Computed values

With r2SCAN0, we obtain for F6GaY (Fm-3m, cubic) a calculated E_g^dir of 10.41 eV, a theoretical density of 3.44 g/cm3 and an E_compound − E_competing phases of 40 meV per atom. With HSE06, we obtain for Li2SrSn (P63mc) a calculated E_g^dir of 0.49 eV and a theoretical density of 3.34 g/cm3. Calculations on Co4Li7O11 (P1, triclinic) with r2SCAN+U (remark: the magnetic order is undecided) yield a largest site-resolved magnetic moment of 1.01 μB, a μ_0M of 0.07 T and a lowest energy among non-FM spin configurations, referenced to FM of -6 meV per magnetic atom. With PBE, we obtain for half-Heusler GeIrTa a V/N of 18.2 Å³/atom. Calculations on cubic potassium hexabromopalladate(IV) with G0W0 with spin-orbit coupling yield a calculated electronic band gap of 1.95 eV. With r2SCAN+U, we obtain for Cr2F7Sc (C2/m, monoclinic) a theoretical density of 3.38 g/cm3 and an E_compound − E_competing phases of 41 meV per atom. With PBE, we obtain for UCoGa (P-62m) a V/N of 16.6 Å³/atom. Calculations on HBO2 (metaboric acid) (Pna2_1, orthorhombic) with r2SCAN+rVV10 yield a V/N of 6.7 Å³/atom. Experiment gives HBO2 (P21/c) a volume of 8.88 Å³/atom (diffraction). With G0W0@r2SCAN, we obtain for AgC4Cs3 (R-3m, rhombohedral) a minimum direct gap from r²SCAN-based G₀W₀ of 5.02 eV and a ΔE_g (direct minus fundamental, G0W0 from r²SCAN) of 0.25 eV. Calculations on Na2O6TcW (P2/c, monoclinic) with r2SCAN+U yield an enthalpy of formation of -2.12 eV/atom. With r2SCAN+U, we obtain for CoI4Rb2 (Fd-3m, cubic) a theoretical density of 3.72 g/cm3 and an E_compound − E_competing phases of 78 meV per atom. As measured, CoI4Rb2 (Sr2GeS4 type, P21/m) has a density of 4.02 g/cm³ (single crystal, measured density). Calculations on NiSSe (Pmn2_1, orthorhombic) with r2SCAN yield a V/N of 17.1 Å³/atom. With r2SCAN, we obtain for ZnSe (zinc(II) selenide) a magnetization M of 0.00 μB/atom. Calculations on SbTe3V3 (P6_3/m, hexagonal) with the learned potential PET-OMATPES, at its own relaxed structure and not DFT's yield a MLIP-relaxed volume of 26.74 Å³/atom, a MLIP formation energy (MLIP-relaxed structures) of -0.453 eV/atom and an energy relative to competing phases from a machine-learning potential at its own optimized geometries of 46 meV per atom. Calculations on RbCrH3 (P63/mmc) with r2SCAN+rVV10 yield a V/N of 15.9 Å³/atom. Calculations on AsPdY (Pnma, orthorhombic) with the RPA on formation and cohesion (on PBEsol's orbitals) (remark: from grey As) yield a RPA formation energy of -1.32 eV/atom.